Simulation summary

According to LDA, YGa2AlN4 (Pm) has a computed Eg of 1.3 eV.
At the PBEsol level, Li2Co3F8 (R-3m) shows a computed Eg of 0.0 eV.
According to PBEsol+D3(BJ), monoclinic SiCl3 (C2/m) has a computed Eg of 4.8 eV.
According to RPBE+U, TaNbV2O10 (Pm) has a computed Eg of 2.0 eV.
According to HSE06@PBE, MoWSe4 (P-3m1) (+1.2% uniaxial strain along [11-20]) has a computed Eg of 1.2 eV. Measurements on Mo0.5W0.5Se2 (monolayer, P63/mmc) find an optical gap of 1.65 eV (monolayer, 12 K, photoluminescence).
At the PBE level, tetragonal ScGaN2 (P-4m2) shows a computed Eg of 1.8 eV.
According to HSE06@PBE, W3MoO12 (Pmm2) (+3% uniaxial strain along [001], other dimensions held) has a computed Eg of 2.0 eV.
According to r²SCAN+rVV10, 1T-TaSe2 (-2.25% biaxial strain parallel to (0001)) has a computed Eg of 0.0 eV. When unstrained TaSe2 (P63/mmc) is measured, the band gap is 0 eV (a metal, no gap).
According to PBEsol, orthorhombic ZnMgSiO4 (I2_12_12_1) has a computed Eg of 3.4 eV.
At the r²SCAN+rVV10 level, zinc-blende InSb (F-43m) (remark: doubtful: so small a gap may close between the k-points) shows a computed Eg of 0.1 eV. In the lab, it shows a band gap of 0.17 eV (ZnS type, 298 K).
At the r²SCAN level, H4MgO2Cl2 (C2/m) shows a computed Eg of 6.2 eV.
According to LDA, a sheet of HgCl2 (on the lattice of CdCl2) has a computed Eg of 2.9 eV.